First-principles data

Q: What does PBEsol give for CdHg4Se2STe2 (#8)?
A: The volume is 30 Å³/atom.

Measurements on MnTe (P63/mmc) find a volume of 25.20 Å³/atom (diffraction).
Task: estimate the PBEsol result for MnTe (#36).
Answer: volume 29 Å³/atom

Q: What does MS1 give for MgBeSi2P4 (#82)?
A: The volume is 19 Å³/atom.

Task: estimate the SOGGA11 result for Ca4IrRhAg2N2 (#139).
Answer: volume 20 Å³/atom

Q: What does r2SCAN give for Li2AcAlTe3S (Cm)?
A: The volume is 28 Å³/atom.

Q: What does HSE06+D3 give for HfMo2O8 (#164)?
A: The volume is 16 Å³/atom.

Task: estimate the MS0 result for Sc4PtAg3 (P4/mmm).
Answer: volume 19 Å³/atom

Task: estimate the vdW-DF-cx result for SO2Cl2 (Fdd2) (at 6 GPa).
Answer: volume 16 Å³/atom

Q: What does LDA give for HgCd3SSe3 (#8)?
A: The volume is 27 Å³/atom.

Task: estimate the HSE06 result for ZrTi2CuGa2 (#139).
Answer: volume 16 Å³/atom

Q: What does LDA give for RuSi2 (P4/mmm)?
A: The volume is 14 Å³/atom.

Q: What does r2SCAN give for Pt5Cu (Amm2)?
A: The volume is 15 Å³/atom.

Task: estimate the LDA result for ScZrSi4 (F-43m).
Answer: volume 15 Å³/atom

Q: What does r2SCAN give for VNb4 (C2/m)?
A: The volume is 17 Å³/atom.

Task: estimate the LDA result for BeHgMg2S4 (#160).
Answer: volume 20 Å³/atom

Q: What does GFN1-xTB (tight binding) give for Al3P2As (#31)?
A: The volume is 21 Å³/atom.

Task: estimate the HSE12 result for VWRhAg (Pmmm).
Answer: volume 14 Å³/atom

As measured, LiGaSe2 (Pna21) has a volume of 22.98 Å³/atom (diffraction).
Task: estimate the PBEsol result for LiGaSe2 (#156).
Answer: volume 23 Å³/atom

Q: What does PET-OMAD-S (machine-learned potential) give for CdHg2S3 (#156)?
A: The volume is 25 Å³/atom.

Task: estimate the r2SCAN+rVV10 result for CoGa2Se4 (#121) (+0.75% biaxial strain in the (001) plane).
Answer: volume 23 Å³/atom

Task: estimate the PBEsol result for LiAgTaNbO6 (R3).
Answer: volume 11 Å³/atom

Q: What does rev-vdW-DF2 give for TiNiGe (#62) (-0.75% biaxial strain in the (001) plane)?
A: The volume is 14 Å³/atom.

Task: estimate the OFR2 result for SnPbTi2O6 (P4mm).
Answer: volume 13 Å³/atom

In the lab, Pd (Fm-3m) shows a volume of 14.75 Å³/atom (diffraction).
Task: estimate the LDA result for hcp Pd (P63/mmc).
Answer: volume 14 Å³/atom